How well do first-principles methods describe CsOsO3N (Pnma)?

Volume: calculated: r2SCAN meta-GGA 20.64 Å³/atom; r2SCAN+D3(BJ)-ATM 20.21 Å³/atom; DFT (PBEsol) 20.32 Å³/atom; HSE06 hybrid DFT 21.84 Å³/atom | experiment: 20.53 Å³/atom (diffraction)